In the lab, ScLaO3 (Pnma) shows a band gap of 6.0 eV (onset of optical conductivity). At the HSE06 level, cubic perovskite ScLaO3 (Pm-3m, no. 221) shows a calculated Eg of 4.18 eV.

According to WC, CuPt-ordered Ga2PAs has a volume of 21.8 Å3/atom.

At the WC level, HfCaSc2O6 (R3, no. 146) shows a calculated Eg of 4.40 eV.

According to LDA, CuPt-ordered In2AsSb (R3m) (+1.6% biaxial strain in the (11-20) plane, other dimensions held) has a strain energy Es of 5.868 meV atom⁻¹ and an average in-plane normal stress (+ tensile, − compressive) of 1.828 GPa.

According to PET-MAD-S 1.6 (machine-learned potential), PtBaSb (P-6m2, no. 187) has a ΔEf of -1.10 eV atom⁻¹.

According to r2SCAN, SnPbMg (Fmmm, no. 69) (at the lattice parameters of AgPbSn) has an electronic density of states near the Fermi level (within about 0.2 eV) of 0.442 states/eV per atom.

According to SCAN, HfTiCrN3 (I4mm, no. 107) has a volume of 10.1 Å3/atom.

According to PBE, MgCd2HgSe4 (Pmm2) (+3% uniaxial strain along [010]) has an a-axis length of 4.375 Å, a lattice parameter b of 8.965 Å, a c lattice constant of 6.026 Å, a mass per unit volume of 5.379 g/cm³, an average nearest-neighbour interatomic distance of 2.654 Å and a minimum first-shell distance around Hg of 2.705 Å.